Simulation summary

According to vdW-DF, Ca$_{2}$ScNbO$_{6}$ (P4/mmm) has a cell volume per atom of 13.4 A^3/atom.

According to DFT-r2SCAN, SrHfSb$_{2}$S$_{2}$ (P4mm) has a cell volume per atom of 24.3 A^3/atom.

At the revPBE level, InBP2 (P3m1) (+2% uniaxial strain along [0001]) shows a cell volume per atom of 19.0 A^3/atom.

At the PET-MAD-S 1.6 (machine-learned potential) level, orthorhombic tridymite (SiO2) (C2221) (+2.4% biaxial strain in the (001) plane) shows a cell volume per atom of 15.6 A^3/atom. Experimentally, unstrained SiO2 (C2221) has a volume of 15.08 Å³/atom (diffraction).

According to PET-MAD-S 1.6 (machine-learned potential), CuBS2 (I-42d) has a cell volume per atom of 14.1 A^3/atom.

According to DFT (LDA), titanium orthosilicate (Cmmm) (+2% uniaxial strain along [001]) has a cell volume per atom of 8.9 A^3/atom.

According to DFT-PBEsol, CdZnO$_{2}$ (P3m1) (+3% biaxial strain in the (0001) plane) has a cell volume per atom of 14.3 A^3/atom.

According to MACE-MPA-0 (machine-learned potential), Zn$_{2}$ZrTiO$_{6}$ (R-3) (R-3 order with 100% unlike pairs) has a cell volume per atom of 11.4 A^3/atom.

According to MACE-MPA-0 (machine-learned potential), Li$_{2}$TaNbO$_{6}$ (C2) has a cell volume per atom of 12.6 A^3/atom.

At the DFT-r2SCAN level, HfZrN2 (P-3m1) (+1.5% uniaxial strain along [11-20]) shows a cell volume per atom of 11.9 A^3/atom.

According to DFT-PBE, Co$_{2}$AgTi (P-6m2) has a cell volume per atom of 14.0 A^3/atom.

According to DFT-PBEsol, lutetium niobate (Cmmm) has a cell volume per atom of 12.7 A^3/atom.

At the DFT-PBEsol level, anhydrous zinc sulfate (Pnma) (+1.6% uniaxial strain along [010]) shows a cell volume per atom of 11.5 A^3/atom. As measured, unstrained ZnSO4 (Pnma) has a volume of 11.55 Å³/atom (diffraction).

At the DFT-r2SCAN level, GaB4N5 (R3m) shows a cell volume per atom of 6.9 A^3/atom.

According to DFT-PBEsol, PbVO$_{3}$ (P4mm) (+1.5% biaxial strain in the (001) plane) has a cell volume per atom of 13.2 A^3/atom. When unstrained PbVO3 (P4mm) is measured, the volume is 13.53 Å³/atom (300 K, diffraction).

At the PET-OMat-S (machine-learned potential) level, CaLi$_{9}$Co$_{2}$ (P6/mmm) shows a cell volume per atom of 17.7 A^3/atom.

According to DFT-PBE, ZrTi$_{3}$N$_{4}$ (I4/mmm) has a cell volume per atom of 10.4 A^3/atom.

At the DFT-PBEsol level, Al$_{3}$O$_{4}$ (Fd-3m) shows a cell volume per atom of 9.8 A^3/atom.

According to MS2, CoNi3Si8 (C2/m) has a cell volume per atom of 12.8 A^3/atom.

At the DFT (LDA) level, Ge$_{4}$S$_{2}$SeTe (Pm) (+2% biaxial strain in the (001) plane) shows a cell volume per atom of 22.0 A^3/atom.

According to DFT-PBE, TaPtAl2 (I4/mmm) has a cell volume per atom of 15.9 A^3/atom.

According to PET-MAD-S 1.6 (machine-learned potential), tantalum(V) oxide (C2/m) (-1.6% uniaxial strain along [010]) has a cell volume per atom of 17.6 A^3/atom. Experiment gives unstrained Ta2O5 (Pmmm) a volume of 12.73 Å³/atom (diffraction).

According to DFT-PBE, NiAs-type molybdenum mononitride (+2.25% uniaxial strain along [0001]) has a cell volume per atom of 10.2 A^3/atom. When unstrained MoN (P63mc) is measured, the volume is 10.01 Å³/atom (diffraction).

At the DFT-PBEsol level, SnGeO$_{4}$ (P2$_{1}$/c) (-0.5% biaxial strain in the (001) plane) shows a cell volume per atom of 10.7 A^3/atom.

At the DFT-PBE level, pyrophanite (manganese(II) titanate) (R-3) shows a cell volume per atom of 11.0 A^3/atom. In experiments on it, the volume is 10.89 Å³/atom (diffraction).

At the DFT-PBE level, InAl$_{2}$BN$_{4}$ (Pm) shows a cell volume per atom of 10.7 A^3/atom.

At the PBE+U level, Cs2Co3HfF12 (R-3m) shows a cell volume per atom of 17.7 A^3/atom.

At the PBE+D3 level, Zn$_{7}$S$_{5}$Se$_{2}$ (I-4m2) shows a cell volume per atom of 20.9 A^3/atom.

According to DFT-PBE, K$_{3}$ScF$_{2}$Cl$_{4}$ (I4/mmm) has a cell volume per atom of 37.3 A^3/atom.

At the rev-vdW-DF2 level, TaMoSe$_{2}$Te$_{2}$ (P-6m2) (-2.4% uniaxial strain along [1-100]) shows a cell volume per atom of 23.3 A^3/atom.

At the DFT-PBEsol level, Hg$_{2}$SeTe (P3m1) shows a cell volume per atom of 31.0 A^3/atom.

According to PET-MAD-S 1.6 (machine-learned potential), silicon carbide (P3m1) has a cell volume per atom of 10.4 A^3/atom. Experiment gives SiC (27-layer polytype, R3m) a volume of 10.34 Å³/atom (diffraction).